## MgV2S6 in C2/m, -3% biaxial strain in the (001) plane
GGA-PBEsol results
remark: without LO-TO splitting
highest-frequency Γ mode without LO–TO splitting: 546 cm-1

## orthorhombic CSi3Sn2 in Imm2, (100) plane strained biaxially by +1.5%
SCAN results
DOS near EF (about ±0.2 eV): 0.160 states/eV per atom

## KCN in Cc
M08-HX results
calculated bandgap energy: 9.33 eV

## tetragonal Co2Ga3Ni in P4/mmm
r²SCAN results
volume per atom: 11.7 Å³ per atom

## monoclinic Br4InKRb2 in P2/m, under uniaxial strain of +1% in the [001] direction
GGA-PBEsol results
static relative permittivity: 10.1

## monoclinic AlC3GeNSn2 in Pm
r²SCAN results
formation energy: 0.18 eV/atom

## RbLiHgTe2 in Cmme
GGA-PBEsol results
formation energy: -0.70 eV/atom

## eta-AuSn4 in Ccce, uniaxial strain ∥ [001]: +1.6%, transverse dimensions constant
PET-OMat-S (machine-learned potential) results
remark: without LO-TO splitting
highest-frequency Γ mode without LO–TO splitting: 123 cm-1

## hexagonal Pt3Rh in P-6m2
HSEsol results
DOS near EF (about ±0.2 eV): 1.387 states/eV per atom
Fermi-surface average of vF: 3.714 10⁵ m/s

## tetragonal AlGe2Sb in I-42d
CHGNet 0.3.0 (machine-learned potential) results
remark: doubtful: it relaxed to a cell whose proportions differ from the given one's by over 8%
minimum optical phonon frequency ω_min at the Γ point (imaginary modes negative): -38.64 cm-1

## rhombohedral CdGe2O8Zn3 in R-3m
AM05 results
average electron effective mass: 0.21 mₑ

## trigonal KRbSb2Zn2 in P-3m1
PET-OMat-S (machine-learned potential) results
remark: without LO-TO splitting
highest-frequency Γ mode without LO–TO splitting: 191 cm-1

## rhombohedral B2BaGeO6 in R-3, under uniaxial strain of +1.5% in the [0001] direction
TM results
calculated smallest valence-to-conduction band gap at the same k-point: 4.746 eV

## LiIn4F5 in I4/m
GGA-PBEsol results
remark: without LO-TO splitting
highest-frequency Γ mode without LO–TO splitting: 359 cm-1

## orthorhombic Al3CoRu2 in Cmmm
HISS results
incompressibility: 224 GPa

## tetragonal La4Se3Sn in I4/mmm, under uniaxial strain of +1.6% in the [100] direction
HSE results
DOS near EF (about ±0.2 eV): 0.350 states/eV per atom
E_strain: 3.413 meV atom⁻¹
stress along the uniaxial loading direction (positive for tension): 2.218 GPa

## Ta4ZnC2P in P-6m2
MACE-MPA-0 (machine-learned potential) results
remark: without LO-TO splitting
highest-frequency Γ mode without LO–TO splitting: 519 cm-1

## stibnite Sb2S3 in Pnma, +1.5% biaxial strain in the (001) plane
rVV10 results
volume per atom: 25.9 Å³ per atom
expt.: unstrained Sb2S3 (Pnma): volume = 24.37 Å³/atom (diffraction)

## cubic FeSi in Pm-3m
GGA-PBEsol results
incompressibility: 261 GPa
expt.: bulk modulus = 225 GPa (powder, experimental equation of state to 67 GPa)

## YAgCu in I4mm
optB88-vdW results
DOS near EF (about ±0.2 eV): 0.434 states/eV per atom
Fermi-surface average of vF: 5.614 10⁵ m/s

## trigonal Al8LaZr3 in P3m1
r²SCAN results
calculated bandgap energy: 0.00 eV

## cubic GaRh7 in Fm-3m
HSE results
minimum optical phonon frequency ω_min at the Γ point (imaginary modes negative): 120.4 cm-1

## orthorhombic MgO4PtZn in Imma
r²SCAN+D3(BJ)-ATM results
remark: doubtful: it includes the strain energy of another functional's geometry
formation energy: -1.66 eV/atom

## trigonal AsAuSb in P3m1
r²SCAN results
DOS near EF (about ±0.2 eV): 0.407 states/eV per atom
Fermi-surface average of vF: 10.41 10⁵ m/s